First-principles data

We ran PBEsol on Sc3GaC (Pm-3m) and found that its atomic volume is 17.4 Å^3/atom.
We ran PET-MAD-S 1.6+D3(BJ) (machine-learned potential) on Li4In3GaSe8 (R3m) (-0.5% biaxial strain in the (0001) plane) and found that its atomic volume is 24.7 Å^3/atom.
When Ge3Sn3N8 (R-3m) (-1% biaxial strain in the (11-20) plane) is calculated with PBEsol, the atomic volume is 11.4 Å^3/atom.
We ran AM05 on MgTi2O5 (Pmmn) and found that its atomic volume is 12.1 Å^3/atom. In experiments on MgTi2O5 (Cmcm), the volume is 11.37 Å³/atom (diffraction).
When AlGa$_{2}$SbAs$_{2}$ (P3m1, #156) (ε$_{biax}$ = +2% in the (10$\bar{1}$0) plane) is calculated with PET-MAD-S 1.6 (machine-learned potential), the atomic volume is 25.5 Å^3/atom.
When Sn3SeTe2 (P-3m1) is calculated with PBEsol, the atomic volume is 29.4 Å^3/atom.
We ran PET-MAD-S 1.6 (machine-learned potential) on CrReO$_{6}$ (P4/mmm, #123) (at p = 2.5 GPa) and found that its atomic volume is 12.3 Å^3/atom.
When Pb3HfNb2O9 (Cmmm) is calculated with PET-OMat-S (machine-learned potential), the atomic volume is 14.1 Å^3/atom.